First-principles data

crystal  space group  system  lab value  theory  mean atomic volume [Å3/atom]
orthorhombic TaWN$_{2}$  Imm2, #44  -  -  DFT-r2SCAN  10
Na3As-type Na$_{3}$Sb  -  biaxial ε$_{∥}$ = -1%, (0001) plane  unstrained Na3Sb (P63/mmc): volume 29.48 Å³/atom (diffraction)  DFT-r2SCAN  28
zincblende BP  -  -  volume 11.77 Å³/atom (diffraction)  DFT-PBEsol  12
bcc V  -  P = 16 GPa  V (Im-3m) at ambient pressure: volume 13.78 Å³/atom (diffraction)  DFT-r2SCAN  12